Simulation summary

Formula; Symmetry; Functional; Reuss bulk modulus at 300 K by a learned potential [GPa]; experiment
h-YMnO₃; P6₃cm, No. 185; a learned potential, Reuss's bound at 300 K, on a structure that the potential relaxed and DFT didn't; 162.3; -
Hf₄CN₃; R3̄m, No. 166; a learned potential, Reuss's bound at 300 K, on a structure that the potential relaxed and DFT didn't; 267.1; -
Mg(BF4)F; C2/c; a learned potential, Reuss's bound at 300 K, on a structure that the potential relaxed and DFT didn't; 18.3; -
rock-salt LaSb; Fm-3m; a learned potential, Reuss's bound at 300 K, on a structure that the potential relaxed and DFT didn't; 58.5; bulk modulus 71.5 GPa
CoB; Pnma, No. 62; a learned potential, Reuss's bound at 300 K, on a structure that the potential relaxed and DFT didn't; 283.8; -
CuAl5S8; F-43m; a learned potential, Reuss's bound at 300 K, on a structure that the potential relaxed and DFT didn't; 98.5; -
BaAg2O2; I41/amd; a learned potential, Reuss's bound at 300 K, on a structure that the potential relaxed and DFT didn't; 58.3; -
tetragonal BaWO₄; -; a learned potential, Reuss's bound at 300 K, on a structure that the potential relaxed and DFT didn't; 63.4; bulk modulus 57 GPa (scheelite, powder x-ray diffraction under pressure)